crystal & space group & case & functional & result & observed \\
\hline
vacancy-ordered double perovskite Rb2TiI6 & - & - & r2SCAN+rVV10 & magnetization M 0.00 μB per atom & - \\
VV⁰ defect with one side-site and one back-site Ge atom in cubic SiC strained by (0%, +2%, −2%) & - & - & our DFT code (PBE, 216 sites) & zero-field splitting parameter D 881.3 MHz; A_iso(¹³C, C1) 80.5 MHz; ¹³C dipolar hyperfine coupling b at C1 21.3 MHz & - \\
monoclinic Ga2S3 & Cc & - & r2SCAN+rVV10 & magnetization M 0.00 μB per atom & - \\
Hf2V3Os & R-3m & (10-11) face & r2SCAN meta-GGA & surface formation energy 2.93 J m-2 & - \\
MoS2: monolayer MoS2 with 1 Ni and 3 O added, structure 677d2c & - & - & our DFT code (PBEsol) & E_rel (start = 0) 2.34 eV & - \\
BaSr3Al8 & P4mm & - & r2SCAN meta-GGA & magnetization M 0.00 μB per atom & - \\
SrPtP & P63/mmc & - & r2SCAN meta-GGA & E_f -1.25 eV atom⁻¹ & - \\
ScVO4 & Cmcm & - & r2SCAN+rVV10 & mass per unit volume 3.45 g/cm³; cohesive energy per atom 6.58 eV atom⁻¹ & ScVO4 (I41/amd): density 3600 kg/m³ \\
F–Si–Si–Cl surface dimer under +1% strain & - & - & GGA-PBE & strain and steric energy penalty 0.21 eV per dimer; IP 5.92 eV & - \\
H3C-Si(NH)-Si-H dimer structure (ε = +1.5%) & - & - & VASP (PBE, initial state) & N 1s CLS -0.30 eV & - \\
germanium monosulfide (GeS) & Pca2_1 & - & HSE06 hybrid DFT & computed smallest direct gap 1.27 eV & GeS (Pnma): smallest direct gap 1.59 eV (single crystal, 295 K, photoreflectance) \\
Ca4P6N12Te & I-43m & - & r2SCAN meta-GGA & mean atomic volume 14.7 Å³ per atom & - \\